Computed values

With DFT (PBEsol), we obtain for Si3CO8 (C2) a volume of 12 Å³ per atom.
Calculations on ZnSiO3 (Pnma) with DFT (PBEsol) yield a volume of 8 Å³ per atom. In the lab, ZnSiO3 (C2/c) shows a volume of 11.05 Å³/atom (diffraction).
Calculations on NbWP2Cl2 (P-6m2) with rev-vdW-DF2 yield a volume of 18 Å³ per atom.
With DFT (r2SCAN), we obtain for Hf2SrBaO6 (Amm2) (remark: doubtful) a volume of 14 Å³ per atom.
Calculations on HgNBr (P21/c) (at 4 GPa) with DFT (r2SCAN) yield a volume of 24 Å³ per atom.
Calculations on MnPb2S3 (C2/m) (+0.8% biaxial strain in the (100) plane) with MACE-MPA-0 (machine-learned potential) yield a volume of 24 Å³ per atom.
With DFT (PBEsol), we obtain for TaHf2AlO8 (I-4) a volume of 10 Å³ per atom.
Calculations on W3NbCN3 (Cm) (-1.5% biaxial strain in the (001) plane) with MACE-MPA-0 (machine-learned potential) yield a volume of 10 Å³ per atom.
Calculations on Ge3SiO8 (P2) (+0.5% biaxial strain in the (001) plane) with DFT (PBE) yield a volume of 9 Å³ per atom.
With MEAM (force field), we obtain for Co5Fe3 (Pmm2) (-0.8% biaxial strain in the (010) plane) a volume of 11 Å³ per atom.
With DFT (r2SCAN), we obtain for wurtzite AlSb (P63mc) a volume of 30 Å³ per atom. When AlSb (F-43m) is measured, the volume is 28.86 Å³/atom (diffraction).
Calculations on ZrAl2CaO6 (R32) (at 4.5 GPa) with MACE-MPA-0+D3(BJ) (machine-learned potential) yield a volume of 10 Å³ per atom.
Calculations on tiemannite (HgSe) (at 0.5 GPa) with PET-MAD-S 1.6 (machine-learned potential) yield a volume of 29 Å³ per atom. When HgSe (F-43m) at ambient pressure is measured, the volume is 28.07 Å³/atom (diffraction).
Calculations on MnB2 (P6/mmm) with DFT (PBEsol) yield a volume of 7 Å³ per atom. When it is measured, the volume is 7.92 Å³/atom (diffraction).
With DFT (PBEsol), we obtain for SnPbSTe (Cm) a volume of 28 Å³ per atom.
With DFT (PBEsol), we obtain for TaOsMgZn (P4mm) (at 8 GPa) a volume of 15 Å³ per atom.
With DFT (PBE), we obtain for ScFeNiSi3 (I4/mmm) a volume of 14 Å³ per atom.
With PET-OMat-S (machine-learned potential), we obtain for Mg2MnRhNi4C2 (I4/mmm) (remark: not the ground state) a volume of 12 Å³ per atom.
Calculations on SiTi (I-4m2) with DFT (PBE) yield a volume of 16 Å³ per atom.
Calculations on AlGaInLuO6 (Cm) with PET-OMAD-S (machine-learned potential) yield a volume of 11 Å³ per atom.
Calculations on Pt3Ti3GeSi2 (P-62m) with r2SCAN+rVV10 yield a volume of 15 Å³ per atom.
With PET-OMat-S (machine-learned potential), we obtain for Ga4CuAu (Pmn21) a volume of 17 Å³ per atom.
Calculations on Ti2Li4SiGeO10 (P-4m2) with DFT (PBE) yield a volume of 11 Å³ per atom.
With DFT (PBE), we obtain for γ-Fe2SiO4 (Fd-3m) (-1.5% biaxial strain in the (001) plane) a volume of 10 Å³ per atom. In experiments on unstrained Fe2SiO4 (Fd-3m), the volume is 9.98 Å³/atom (293 K, diffraction).
With PBE+U, we obtain for Cr3LaB4O12 (R32) a volume of 10 Å³ per atom.
Calculations on rock-salt HfC (Fm-3m) with DFT (PBEsol) yield a volume of 12 Å³ per atom.
Calculations on rock-salt InTe (at 1 GPa) with AM05 yield a volume of 29 Å³ per atom. In the lab, InTe (Fm-3m) at ambient pressure shows a volume of 29.22 Å³/atom (diffraction).
With DFT (PBEsol), we obtain for CaBaSb4O12 (P-31m) (+1.6% biaxial strain in the (0001) plane) a volume of 15 Å³ per atom.
Calculations on Cr4AlCuS8 (F-43m) (at 4 GPa) with DFT (PBE) yield a volume of 17 Å³ per atom.
Calculations on AlScY2Ba4Se10 (Cm) with PET-OMat-S (machine-learned potential) yield a volume of 31 Å³ per atom.
With r2SCAN+D3(BJ), we obtain for WP2 (I4/mmm) a volume of 13 Å³ per atom. As measured, WP2 (Cmc21) has a volume of 14.64 Å³/atom (diffraction).
Calculations on trigonal Se with LAK yield a volume of 31 Å³ per atom. In experiments on Se (P3121), the volume is 26.10 Å³/atom (diffraction).